Calculated properties

PET-OMat-S (machine-learned potential) gives tetragonal WVO4 [I-4m2] (remark: without LO-TO splitting) a highest phonon wavenumber at q = 0 (without LO–TO splitting) of 630 cm-1.

RPBE predicts that hexagonal Zr3Co3Ge2Si [P-6] (lattice parameters set to Ti3Co3Ge2Si values) has an average DOS within approximately ±0.2 eV of the Fermi level of 0.661 states/eV per atom.

r2SCAN+rVV10 predicts that a sheet of SnPt2S2Te3Se (uniaxial strain of +2.4% parallel to the shortest primitive vector, no Poisson relaxation) (remark: doubtful) has an electron effective mass of 4.22 m₀.

GGA-PBE gives cubic nickel disilicide [Fm-3m] an average DOS within approximately ±0.2 eV of the Fermi level of 0.304 states/eV per atom and a Fermi-surface average of v_F of 6.856 10⁵ m/s.

GGA-PBEsol predicts that InNa3S2 [Pmmm] has a calculated bandgap energy of 0.0 eV.

rev-vdW-DF2 gives trigonal WMoSe2Te2 [P3m1] ((0001) in-plane biaxial strain of -2%) a strain perpendicular to the (0001) plane of 0.989 %.

r²SCAN predicts that trigonal In2GaAs2Sb [P-3m1] ((0001) in-plane biaxial strain of -2.4%) has an average volume per atom of 23 Å3/atom.

DFT-LDA predicts that orthorhombic Ta2TiMoS8 [Pmm2] has a formation energy from the elements of -1.3 eV per atom.

PW91 predicts that cubic PtAu [Pm-3m] (remark: doubtful: it includes the strain energy of another functional's geometry) has a relative energy E_rel vs. the CuPt-type polymorph of 90.46 meV/atom.

GGA-PBEsol gives trigonal InGa2N3 [P3m1] an average volume per atom of 13 Å3/atom.

PBE+D3(BJ) gives trigonal NbSeTe [P3m1] a calculated bandgap energy of 0.0 eV.

SCAN predicts that rhombohedral ordered Ge0.25Sn0.375Si0.375 [R3m] (2 GPa) has a D(E_F) of 0.022 states/eV per atom.

As measured, unstrained ZrTiO4 (alloy, Pbcn) has a band gap of 3.65 eV (diffuse reflectance at room temperature). GGA-PBE gives ZrTiO4 [I-4m2] (-3% biaxial strain in the (001) plane, other dimensions held) a calculated bandgap energy of 2.4 eV.

GGA-PBE predicts that B2 nickel monoaluminide [Pm-3m] (lattice parameters set to RuAl values) has a nearest-neighbor distance averaged over all atoms of 2.601 Å and a mean distance between the nickel site and the 8 closest atoms of 2.601 Å.

Measurements on TiO2 (I41/amd) find a hole mass of 0.8 m_e (anatase, 298 K). GGA-PBE gives anatase titanium dioxide [I4_1/amd] an orientationally averaged effective hole mass (harmonic average) of 1.445 m₀.

GGA-PBEsol gives HfZr2TiO8 [Pm] (-1.5% biaxial strain in the (100) plane) (remark: doubtful) an electron effective mass of 3.19 m₀.

Experiment gives Zr2Fe12P7 (P-6) a = 9, c = 3.592 Å (diffraction). GGA-PBE predicts that hexagonal Zr2Fe12P7 [P-6] has a length of lattice vector a of 8.850 Å and a lattice parameter c of 3.589 Å.

DFT-LDA gives trigonal PtMoS2Te2 [P3m1] (remark: doubtful: it includes the strain energy of another functional's geometry) a formation energy from the elements of -0.2 eV per atom.

As measured, Ag (Fm-3m) at ambient pressure has a volume of 17.06 Å³/atom (diffraction). MACE-MPA-0 (machine-learned potential) predicts that Ag [Fm-3m] (at 2.5 GPa) has an average volume per atom of 18 Å3/atom.

r²SCAN predicts that SnGeSi2O8 [C2] (+0.8% uniaxial strain along [100]) has a length of lattice vector a of 7.173 Å, a cell parameter along the b axis of 7.075 Å, a lattice parameter c of 7.178 Å, a ρ_calc of 3.424 g cm⁻³, a nearest-neighbor distance averaged over all atoms of 1.660 Å and a shortest bond length from Si to its first coordination sphere of 1.623 Å.

MACE-MPA-0 (machine-learned potential) predicts that HgBa2CoO4 [P4/mmm] has an average volume per atom of 19 Å3/atom.

GGA-PBE gives tetragonal RbCuMnS2 [I-4m2] ((001) in-plane biaxial strain of -3%) a strain perpendicular to the (001) plane of 2.192 %.

DFT-LDA gives tetragonal zirconia [I4_1/amd] (lattice parameters set to TiO2 values) (remark: doubtful) an orientationally averaged effective hole mass (harmonic average) of 0.927 m₀.

MACE-MPA-0 (machine-learned potential) predicts that tetragonal Fe4Co3Pd [P4/mmm] (remark: without LO-TO splitting) has a highest phonon wavenumber at q = 0 (without LO–TO splitting) of 255 cm-1.

In experiments on unstrained LaAlO3 (perovskite, R-3c), the band gap is 5.6 eV. PBE+D3 gives LaAlO3 [Imma] (-3% biaxial strain in the (001) plane) a calculated direct gap E_g,dir of 3.550 eV.

GGA-PBE gives Fe [I4/mmm] (-1.2% uniaxial strain along [001]) an avg. transverse strain ε_T of 0.210 %.

In experiments on unstrained InP (sphalerite, F-43m), the band gap is 1.35 eV (at Γ). HSE06@PBE predicts that zinc-blende indium phosphide [F-43m] (uniaxially strained by +1.5% along [110], zero transverse strain) has a calculated bandgap energy of 1.1 eV.

GGA-PBEsol predicts that YGaAl2O6 [Cm] has an electron effective mass of 0.36 m₀.

EAM (force field) gives monoclinic CoAl4 [C2/m] (10 GPa) an average volume per atom of 14 Å3/atom.

PBE+D3(BJ) predicts that trigonal ZrMo2ReS8 [P3m1] ((0001) in-plane biaxial strain of +1.2%) has an average volume per atom of 19 Å3/atom.

GGA-PBEsol gives a sheet of ordered W0.5Mo0.5S2 (uniaxial strain of +1% in the sheet plane, transverse to the shortest primitive vector) a strain energy of 1.134 meV/atom and a 2D uniaxial stress σ (positive in tension) of 1.367 N/m.

GGA-PBE predicts that tetragonal Fe4Hf3Si6 [I4/mmm] has a net magnetization of 0.0 μB/atom.